DFT results

Calculations on CdCo2F6(11-20) surface (space group P-31m) (10.3 Å film) with DFT-PBEsol yield a net spin moment of 0.7 μB per atom. Calculations on VFe3Mn2Ge2N2 (space group Fmm2) with DFT-PBEsol (remark: doubtful) yield a net spin moment of 0.0 μB per atom. With DFT-HSE06, we obtain for CaCo2B2N(100) surface (space group I4/mmm) (6.9 Å film) a net spin moment of 0.5 μB per atom. Calculations on EuHg(110) surface (space group Pm-3m) (5.4 Å film) with HISS yield a net spin moment of 3.7 μB per atom. Calculations on a (110)-cut slab of Mg2Sc3Ni2 (about 11 Å thick (on the ordered crystal's own axes), with Cd for the outermost Mg) with DFT-PBEsol yield a net spin moment of 0.1 μB per atom. With BEEF-vdW, we obtain for MgFeF4(001) surface (space group C2/c) (7.1 Å film) a net spin moment of 0.7 μB per atom. With vdW-DF-C09, we obtain for Rh4NiSi2(10-11) surface (space group R-3m) (10.3 Å film) a net spin moment of 0.1 μB per atom. With mBEEF, we obtain for SrRuOsO6(11-20) surface (space group P312) (5.3 Å film) a net spin moment of 0.0 μB per atom. Calculations on the (11-20) surface of CeAl2Ge2 (space group P-3m1) (6.4 Å film) with DFT-PBEsol yield a net spin moment of 0.2 μB per atom. With DFT-PBEsol, we obtain for CaMn4Ge6(100) surface (space group I-42m) (9.5 Å film) a net spin moment of 0.7 μB per atom. Calculations on a (001)-cut slab of Fe2Pd6Ag (about 8 Å thick (on the ordered crystal's own axes), with Ni for the outermost Fe) with HSE12s yield a net spin moment of 0.5 μB per atom. With DFT-r2SCAN, we obtain for KCoCl3(10-10) surface (space group P6_3/mmc) (5.9 Å film) a net spin moment of 0.6 μB per atom. With DFT-HSE06, we obtain for the (100) surface of Ba2Ag2CoO2Se2 (space group I4/mmm) (8.1 Å film) (remark: doubtful: the cells may be in different spin or electronic states, so their differences needn't come from the stated change) a net spin moment of 0.2 μB per atom. Calculations on scheelite-type PrAsO4 with DFT-PBEsol yield a net spin moment of 0.3 μB per atom. With PBEsol+U+SOC, we obtain for Ba2VO4(001) surface (space group I4/mmm) (19.9 Å film) a net spin moment of 0.1 μB per atom. Experiment gives Co2MnGa (Fm-3m) a saturation moment per atom of 1.012 μB (L21 full Heusler (Cu2MnAl type), magnetometry). Calculations on Heusler Co2MnGa (space group Fm-3m) with DFT-r2SCAN yield a net spin moment of 1.1 μB per atom. With DFT-r2SCAN, we obtain for CaCoF4 (space group I4_1/a) a net spin moment of 0.5 μB per atom. Calculations on HoCuS2 (space group Pnma) with TASK (remark: not the ground state) yield a net spin moment of 1.0 μB per atom. With DFT-PBEsol, we obtain for Pt5Ni4(110) surface (space group I4/mmm) (17.0 Å film) a net spin moment of 0.5 μB per atom. With HISS, we obtain for the (11-20) surface of Ba2RhNi (space group R3m) (4.2 Å film) a net spin moment of 0.2 μB per atom. Calculations on Mn2Co2Ni5 (space group C2/m) with LAK yield a net spin moment of 1.7 μB per atom. Calculations on U2SbAsSe2(010) surface (space group P2_1/m) (8.0 Å film) with PBEsol+SOC (remark: doubtful: differences from other cells or methods may come from unequal k-meshes, smearings or other settings) yield a net spin moment of 0.6 μB per atom. Calculations on a (001)-cut slab of RbTiSe2 (about 8 Å thick (on the ordered crystal's own axes), with Te for the outermost Se) with HISS yield a net spin moment of 0.2 μB per atom. Calculations on YFe4Ge2(100) surface (space group P4_2/mnm) (3.6 Å film) with DFT-HSE06 yield a net spin moment of 1.6 μB per atom.